Simulation summary

Within HSE06, ordered CdTe₀.₅Se₀.₅ in P-4m2, no. 115 is found to have a theoretical energy gap of 1.32 eV.

Be2GeSiN4 in Pc was studied in r2SCAN+rVV10, where its theoretical energy gap equals 5.14 eV.

Within HSE06, Lu2WO6 in P2/c is found to have a theoretical energy gap of 4.75 eV.

Within HSE06, Sn₇FeZn₈Ag₁₆Te₈S₂₄ in Cm, no. 8 is found to have a theoretical energy gap of 0.00 eV.

Within G0W0 with spin-orbit coupling, ordered Zr₀.₉₃₇₅Ti₀.₀₆₂₅O₂ in P1, no. 1 is found to have a theoretical energy gap of 4.96 eV.

V₈IrY₇O₃₂ in I-4, no. 82 was studied in r2SCANh, where its theoretical energy gap equals 1.80 eV.

Ga₃PdNd in I-4m2, no. 119 was studied in r2SCAN (remark: 4f levels left out), where its theoretical energy gap equals 0.00 eV.

GaLuO₃ in P6₃cm, no. 185 was studied in HSE06, where its theoretical energy gap equals 4.62 eV.

NaGe₃P₃ in Pmc2₁, no. 26 was studied in DD-r2SCANH with spin-orbit coupling, where its theoretical energy gap equals 1.94 eV. When it is measured, the optical gap is 2.06 eV (at an unstated temperature, by diffuse reflectance).

Within G0W0 with spin-orbit coupling, Na2PdO2 in Immm is found to have a theoretical energy gap of 3.41 eV.

Y₂Pb₂O₇ in Fd-3m, no. 227 was studied in G0W0 with spin-orbit coupling, where its theoretical energy gap equals 2.48 eV.

Within r2SCAN+rVV10, Ga₂MgGeN₄ in Pmn2₁, no. 31 is found to have a theoretical energy gap of 2.81 eV.

Within HSE06, MnMg₃Te₄ in P-4m2, no. 115 is found to have a theoretical energy gap of 3.28 eV.

Within HSE06, InSiO₃ in P-31m, no. 162 is found to have a theoretical energy gap of 4.37 eV.

YSeBr in Pmmn was studied in r2SCAN, where its theoretical energy gap equals 2.80 eV.

Within HSE06, AlCu₂BTe₄ in I-4, no. 82 is found to have a theoretical energy gap of 1.90 eV.

Pm2Se3 in Pnma was studied in HSE06 (remark: 4f levels left out), where its theoretical energy gap equals 0.92 eV.

Al₅Ti₃ in Pmmm, no. 47 was studied in r2SCAN, where its theoretical energy gap equals 0.00 eV.

ordered NaI₀.₂Cl₀.₈ in R-3m, no. 166 was studied in HSE06, where its theoretical energy gap equals 3.90 eV.

Within HSE06, Al₄P₆S₁₈ in C2, no. 5 is found to have a theoretical energy gap of 3.21 eV.

Cd₂CaAs₂ in P-3m1, no. 164 was studied in HSE06, where its theoretical energy gap equals 0.96 eV.

Ag₂Ba₂Te₃ in R-3m, no. 166 was studied in HSE06, where its theoretical energy gap equals 2.07 eV.

Nb₆NiLi₅O₁₈ in P1, no. 1 was studied in r2SCAN, where its theoretical energy gap equals 0.00 eV.

Within r2SCAN, Fe₁₁Zr₁₂Si₁₂ in Pm, no. 6 (without spin polarization) is found to have a theoretical energy gap of 0.00 eV.

Within r2SCAN, BiZnPt in F-43m, no. 216 is found to have a theoretical energy gap of 0.00 eV.

ZnCd₂S₃ in Imm2, no. 44 was studied in DD-RSH-CAM with spin-orbit coupling, where its theoretical energy gap equals 2.98 eV.

SrIBr in Pnma, no. 62 was studied in r2SCAN+rVV10, where its theoretical energy gap equals 4.02 eV. As measured, SrIBr (Pnma) has an optical gap of 5.7 eV (78 K).

Within HSE06, Sn₂Te₃O₈ in Cmcm, no. 63 is found to have a theoretical energy gap of 3.40 eV.

Within HSE06, HgIn4Te3 in P2/c is found to have a theoretical energy gap of 0.00 eV.

Within HSE06, VCu₂KS₄ in Ama2, no. 40 is found to have a theoretical energy gap of 2.16 eV.

Ag₂Cs₃F₆ in C2/c, no. 15 was studied in HSE06+D3, where its theoretical energy gap equals 2.56 eV.

Within HSE06, TiAgLiF₆ in P-31c, no. 163 is found to have a theoretical energy gap of 4.02 eV.